Formula, Space group, System, Functional, Remark, Result, measured
SrMg2SbBi, P3m1, -, DD-RSH-CAM, -, calculated band gap 1.43 eV, -
ZrTa2B, "C2/m, no. 12", -, PBEsol, -, density of states within about 0.4 eV of the Fermi level 0.715 states/eV per atom; highest zone-centre vibration of the computed cell 710.2 cm⁻¹, -
SnPbSi2Te6, "P312, no. 149", -, BEEF-vdW, -, density of states within about 0.4 eV of the Fermi level 0.403 states/eV per atom, -
CsK3NaH5, "Cm, no. 8", -, LDA, -, mean electron mass 0.57 electron masses, -
MgMoN2, "P63mc, no. 186", -, PBEsol, -, volume 10.7 Å³ per atom, "MgMoN2 (P63/mmc): volume 9.68 Å³/atom (298 K, diffraction)"
Fe3Rh4Ge, "P4/mmm, no. 123", 8 GPa, AM05, -, net moment 1.46 μB per atom, -
Mg3Y6Cu2Ni, Cmmm, -1% biaxial strain in the (010) plane, r²SCAN+rVV10, -, calculated band gap 0.00 eV, -
Na2MnSnI6, "R3, no. 146", -, rSCAN, doubtful: it includes the strain energy of another functional's geometry, energy of formation -1.09 eV per atom, -